{"compound": "monoclinic CuC5N3H4S", "space_group": "P21", "method": "r2SCAN+D3(BJ)", "hole mass (harmonic mean over directions) [m_e]": 1.619}
{"compound": "tetragonal cadmium mercury telluride Cd2HgTe3", "space_group": "I-4m2", "method": "PET-OMat-S (machine-learned potential)", "volume [Å³ per atom]": 36.6}
{"compound": "WSe3", "space_group": "P6/mmm", "system": "at 8 GPa", "method": "r2SCAN meta-GGA", "density of states within about 0.4 eV of the Fermi level [states/eV per atom]": 0.663}
{"compound": "tetragonal tin hafnium oxide SnHfO4", "space_group": "P-421m", "method": "r2SCAN meta-GGA", "volume [Å³ per atom]": 12.3}
{"compound": "trigonal Te", "space_group": "P3121", "method": "PBE+D3+SOC", "lowest optical phonon at the zone centre (negative if imaginary) [cm⁻¹]": 85.28}
{"compound": "W2Ta2Se7Te", "space_group": "P3m1", "method": "rev-vdW-DF2", "density of states within about 0.4 eV of the Fermi level [states/eV per atom]": 0.391}
{"compound": "B4N3P", "space_group": "Pmm2", "system": "+1.2% uniaxial strain along [010]", "method": "DFT (PBEsol)", "density of states within about 0.2 eV of the Fermi level [states/eV per atom]": 0.008, "energy relative to the unstrained cell [meV/atom]": 1.947, "uniaxial stress, positive in tension [GPa]": 7.348}
{"compound": "zinc-blende GaN", "space_group": "F-43m", "method": "GFN1-xTB (tight binding)", "volume [Å³ per atom]": 12.9, "experimental value": "GaN (P63mc): volume = 11.52 Å³/atom (diffraction)"}
{"compound": "orthorhombic cesium indium selenide CsInSe", "space_group": "Cmcm", "method": "DFT (PBE)", "remark": "doubtful: it includes the strain energy of another functional's geometry", "formation energy [eV per atom]": -0.46}
{"compound": "T′-lanthanum copper oxide", "method": "DFT (PBE)", "remark": "doubtful", "density of states within about 0.2 eV of the Fermi level [states/eV per atom]": 0.131}
{"compound": "monoclinic iron cobalt nickel boride Fe2CoNiB4", "space_group": "Pm", "system": "-1% equibiaxial strain in (100)", "method": "MACE-MPA-0 (machine-learned potential)", "volume [Å³ per atom]": 7.7}
{"compound": "indium(II) telluride", "system": "free-standing 2D crystal", "method": "DFT (PBEsol)", "mean distance to the nearest neighbour [Å]": 2.804, "height between the outermost atoms [Å]": 5.551, "lattice constant a [Å]": 4.286, "mean distance from the Te site to its 3 nearest neighbours [Å]": 2.839}
{"compound": "triclinic TiSi2GeO8", "space_group": "P-1", "system": "pressurized to 8 GPa", "method": "r2SCAN meta-GGA", "volume [Å³ per atom]": 8.6}
{"compound": "monoclinic ordered PTa0.5Nb0.5O4", "space_group": "Pm", "method": "DFT (PBE)", "volume [Å³ per atom]": 14.2}
{"compound": "monoclinic ordered Sn0.5Si0.5O2", "space_group": "P2", "system": "+2.4% equibiaxial strain in (100)", "method": "HSE06@PBE", "calculated band gap [eV]": 3.97}
{"compound": "TiVO4", "space_group": "P-421m", "system": "-2% uniaxial strain along [001]", "method": "WC", "density of states within about 0.4 eV of the Fermi level [states/eV per atom]": 0.377, "spin polarisation near the Fermi level [%]": 81.96, "largest spin moment on one atom [μB]": 0.862}